We ran r²SCAN on Cu3Au-type Ni3Pt and found that its formation energy is -0.1 eV per atom.

We ran r²SCAN on NaVN2 (I-42d) and found that its formation energy is -0.9 eV per atom.

When Mg1 Ni2 P2 (No. 139) is calculated with r²SCAN, the formation energy is -0.6 eV per atom.

When Co3GaSnS2 (R-3m) is calculated with PBE, the formation energy is -0.4 eV per atom.

We ran r2SCAN+rVV10 on Au1 Rb1 S3 (No. 15) and found that its formation energy is -0.5 eV per atom.

We ran r2SCAN+rVV10 on Br6 Cu2 Os1 (No. 148) and found that its formation energy is -0.3 eV per atom.

We ran r2SCAN+U on Co1 Ni1 O5 P1 (No. 15) and found that its formation energy is -1.8 eV per atom.

When Br3 I2 Si2 (No. 2) is calculated with r2SCAN+D4, the formation energy is -0.4 eV per atom.

When Lu2CoIn (Fm-3m) (no spin) is calculated with r²SCAN, the formation energy is -0.2 eV per atom.

We ran r2SCAN0 on potassium hexafluorophosphate (KPF6) (No. 148) and found that its formation energy is -3.1 eV per atom. In experiments on KPF6 (phase not stated), the formation enthalpy is -2350.6 kJ/mol.

When Co1 O4 Te1 (No. 113) is calculated with r2SCAN+rVV10, the formation energy is -1.2 eV per atom.

We ran r²SCAN on B19 TiAu (Pmma) and found that its formation energy is -0.5 eV per atom.

We ran r2SCAN+rVV10 on Hg1 I6 Pt2 (No. 2) and found that its formation energy is -0.2 eV per atom.

When Co1 Hg2 Se3 (No. 115) is calculated with r²SCAN, the formation energy is -0.2 eV per atom.

We ran r²SCAN on lithium nickel oxide (LiNiO2) (No. 9) and found that its formation energy is -1.5 eV per atom. Measurements on LiNiO2 (R-3m) find a formation enthalpy of -593.2 kJ/mol (powder, 298 K, high-temperature oxide melt drop solution calorimetry).

We ran r²SCAN on rubidium zirconate (Rb2ZrO3) (No. 36) and found that its formation energy is -2.7 eV per atom.